Q: What does PBE+D3(BJ) give for Sn3S2Se4 (Cm)?
A: The heat of formation is -0.4 eV/atom.

Q: What does DFT-r2SCAN give for L10 CuNi (remark: doubtful)?
A: The density of states N(E) averaged over approximately EF ± 0.2 eV is 1.030 states/eV per atom.

Task: estimate the WC result for the Cu_{Ni} defect (next to 4 Mn and 8 Ni) in Mn2PtNi5 (P4/mmm) (20% Cu-doped).
Answer: density of states N(E) averaged over approximately EF ± 0.4 eV 0.929 states/eV per atom, DOS spin polarization near EF 15.83 %, net μ_spin per cell 8.985 μB and largest atomic spin magnetic moment 3.314 μB

Task: estimate the SevenNet-0 (machine-learned potential) result for the V_{O}^0 defect (next to 5 Mg and 1 Zn) in Mg2ZnO3 (P21/m) (pure-element reservoirs, 24-atom supercell).
Answer: defect formation energy 6.4 eV

Q: What does DFT-PBE give for the (100) surface of In3AsSb2 (Imm2) (6.9 Å film)?
A: The mean NN distance is 2.744 Å, the geometric slab thickness excluding atomic radii is 5.214 Å and the minimum distance between any two atoms is 2.654 Å.

Q: What does DFT-PBEsol give for ZnS (001) (P42/mnm) (11.4-Å-thick slab)?
A: The electron affinity (EA) is 3.6 eV.
Experimentally, ZnS (cubic, F-43m) has an electron affinity of 3.9 eV (298 K).

Q: What does DFT-PBE give for an ultrathin sheet of AlCl3?
A: The electron affinity (EA) is 2.5 eV.

Q: What does DFT-PBEsol give for ordered W0.4Mo0.6 (100) (C2/m) (7.0-Å-thick slab)?
A: The vacuum work function is 4.2 eV.

Q: What does DFT-PBE give for InAl2GaSb4 (Pmm2)?
A: The calculated energy band gap is 0.3 eV.

Q: What does r²SCAN+rVV10 give for the Te_{Sn}^0 defect in SnSb2Te4 (R-3m) (28-site supercell)?
A: The average displacement of first-nearest-neighbor atoms away from the defect site is 0.055 Å and the displacement d_max of the most displaced host atom is 0.106 Å.

Q: What does DFT-PBEsol give for SnGe2SiO8 (Pm)?
A: The calculated energy band gap is 1.7 eV.

Task: estimate the r²SCAN+D4 result for In6Te2SeS3 (Cm).
Answer: effective mass of electrons 0.15 m0

Task: estimate the r²SCAN+D3(BJ) result for the In_{Sn} defect (next to 1 Ge and 3 Si) in ordered Sn0.25Ge0.375Si0.375 (P3m1) (25% In-doped) (remark: doubtful).
Answer: net μ_spin per cell 0.175 μB and largest atomic spin magnetic moment 0.044 μB

Task: estimate the DFT-PBEsol result for PdAsSe (110) (P213) (8.6-Å-thick slab).
Answer: density of states N(E) averaged over approximately EF ± 0.2 eV 0.437 states/eV per atom

Q: What does rigid-ion Morse (force field) give for MgSiO3 (C2/m)?
A: The polycrystalline shear modulus in the Voigt-Reuss-Hill approximation is 81.20 GPa, the Young's modulus E in the Hill approximation is 205.2 GPa, the Poisson's ratio (Voigt–Reuss–Hill average) is 0.264, the longitudinal wave speed cL in a polycrystal is 8.778 km/s, the S-wave velocity of the polycrystalline material is 4.972 km/s and the ΘD (elastic) is 760.3 K.
Experiment gives MgSiO3 (Pbca) a Poisson's ratio of 0.215 (295 K, Voigt-Reuss-Hill average of measured elastic constants). Experiment gives MgSiO3 (enstatite, Pbca) a Debye temperature of 734 K (298 K, from elastic constants). Experiment gives MgSiO3 (enstatite, orthorhombic pyroxene) a shear modulus of 75.7 GPa (298 K, isotropic average). Experiment gives MgSiO3 (perovskite, Pnma) a longitudinal speed of sound of 10.93 km/s (isotropic aggregate value) and a transverse speed of sound of 6.49 km/s (298 K, ultrasonic). Experiment gives MgSiO3 (phase not stated) a Young's modulus of 90 GPa (ceramic).

Task: estimate the GFN1-xTB (tight binding) result for Ga2Al2NAs2P (Pm).
Answer: cell volume per atom 20 Å³ per atom